Computed values

| Compound | Space group | System | Theory | Remark | Result | measured |
|---|---|---|---|---|---|---|
| tetragonal ZrCoGe | P4/nmm | - | MACE-MPA-0 (machine-learned potential) | - | shear modulus (Hill average) 75.71 GPa; Young's modulus (Hill average) 194.7 GPa; elastic constant C11 237.9 GPa; elastic constant C12 108.2 GPa; elastic constant C13 117.8 GPa; elastic constant C33 204.0 GPa | - |
| CaS2O6 | R3 | - | rVV10 | - | volume 17.0 Å³/atom | - |
| cubic LiNbRhTl | F-43m | - | MS1 | doubtful | mean electron effective mass 0.71 m_e | - |
| CrTiSi3C5 | P3m1 | -0.5% biaxial strain in the (0001) plane | HSE06 hybrid DFT | - | computed band gap 0.86 eV | - |
| orthorhombic LaPtSi3 | Fmm2 | - | HISS | - | computed band gap 0.00 eV | - |
| Sr2AgP | R-3m | - | LAK | - | mean electron effective mass 0.31 m_e | - |
| rhombohedral NaLi2MoF6 | R-3 | -1.5% [0001] uniaxial strain | GGA-PBEsol | - | net magnetic moment 0.30 μB/atom | - |
| orthorhombic RbBa2TaO5 | Immm | - | GGA-PBEsol | doubtful: two programs disagree under PBEsol | mean electron effective mass 1.53 m_e | - |
| Mg3Zr | P4/mmm | - | GGA-PBEsol | - | density of states within about 0.2 eV of the Fermi level 0.613 states/eV per atom; mean Fermi velocity 4.818 10⁵ m/s; Drude plasma energy (mean over directions) 4.460 eV; Drude plasma energy (in the basal plane) 5.072 eV; resistivity times mean free path, ρλ (mean over directions) 13.88 10⁻¹⁶ Ω m²; resistivity times mean free path, ρλ (in the basal plane) 10.90 10⁻¹⁶ Ω m² | - |
| C40 CrSi2 | P6_222 | - | GGA-PBEsol | - | computed band gap 0.34 eV | band gap 0.35 eV (C40 hexagonal, indirect) |
| rhombohedral MoW3O6 | R3 | - | GGA-PBEsol | - | bulk modulus 311 GPa | - |
| orthorhombic ZrGe2C3 | Imm2 | - | GGA-PBEsol | - | volume 13.3 Å³/atom | - |
| tetragonal MgZn3O4 | P-4m2 | - | BLYP | - | formation energy -2.07 eV/atom | - |
| Zr4In2BO | P-3m1 | - | GGA-PBEsol | - | elastic constant C33 205.0 GPa; elastic constant C44 72.39 GPa; Poisson's ratio (Hill average) 0.261; longitudinal speed of sound in a polycrystal 5.372 km/s; transverse speed of sound in a polycrystal 3.057 km/s; elastic Debye temperature 384.9 K | - |
| hexagonal Ga2S3 | - | (0001) in-plane biaxial strain of +1% | r2SCAN meta-GGA | - | lattice constant a 6.542 Å; lattice constant c 18.08 Å; density 3.503 g/cm³; longest distance from Ga to its first shell of neighbours 2.343 Å; strain normal to the (0001) plane -0.340 % | unstrained Ga2S3 (P61): a = 6.385, c = 18.04 Å (diffraction structure determination); unstrained Ga2S3 (monoclinic, Cc): density 3.7 g/cm³ (298 K) |
| monoclinic TiSnSe4 | C2/m | (100) in-plane biaxial strain of -1.2% | r2SCAN+D3(BJ) | without LO-TO splitting | highest zone-center phonon frequency 278 cm-1 | - |
| cubic Ta6PtAg | Pm-3 | - | GGA-PBEsol | - | lowest optical phonon at the zone centre (negative if imaginary) 85.15 cm⁻¹ | - |
| rhombohedral Na2SrPbBr6 | R3 | - | HSE06 hybrid DFT | - | computed smallest direct gap 4.848 eV | - |
| Cd2Pt3Si | R-3m | - | GGA-PBEsol | - | computed band gap 0.00 eV | - |
| orthorhombic MgHg2Se2Te | Imm2 | - | r2SCAN meta-GGA | - | volume 30.5 Å³/atom | - |
| tetragonal Sn4GeTe5 | I4 | - | GGA-PBEsol | - | bulk modulus 44 GPa | Sn0.8Ge0.2Te (alloy, Fm-3m): bulk modulus 36.89 GPa (diamond-anvil synchrotron X-ray diffraction at room temperature) |
| trigonal Sn3Mg3S5Te | P3m1 | - | r2SCAN+SOC | - | formation energy -0.89 eV/atom | - |
| SrInO6I | P312 | - | r2SCAN meta-GGA | - | hole mass (harmonic mean over directions) 4.764 m_e | - |
| tetragonal CaMgSi2Al | I-4m2 | - | MACE-MPA-0 (machine-learned potential) | - | bulk modulus 58 GPa | - |
| monoclinic ScGaN2 | P2/m | (100) in-plane biaxial strain of +2.4% | HSE06 hybrid DFT | - | volume 10.7 Å³/atom | - |
| In3AlPAs3 | P3m1 | - | optB86b-vdW | doubtful: it includes the strain energy of another functional's geometry | formation energy -0.23 eV/atom | - |
| Sn4SSe3 | R-3m | -3.6% uniaxial strain along [1-100] | DFT-LDA | - | computed band gap 0.00 eV | unstrained Sn4SSe3 (alloy, Pnma): band gap 0.99 eV (77 K) |
| tetragonal Mg2Ti2Zr | I4/mmm | - | PET-OMAD-S (machine-learned potential) | doubtful: it relaxed to a cell whose proportions differ from the given one's by over 8% | volume 19.7 Å³/atom | - |
| rhombohedral NaRhF6 | R-3 | - | r2SCAN+rVV10 | - | formation energy -2.01 eV/atom | - |
| BaAuGe3 | I4mm | - | MACE-MPA-0 (machine-learned potential) | - | lowest optical phonon at the zone centre (negative if imaginary) 68.25 cm⁻¹ | - |
| monoclinic KRbMg3GeP4 | P2 | - | GGA-PBEsol | - | lowest optical phonon at the zone centre (negative if imaginary) 54.61 cm⁻¹ | - |
| Sn3GeO4 | Pm | - | HSE06 hybrid DFT | - | computed band gap 2.15 eV | - |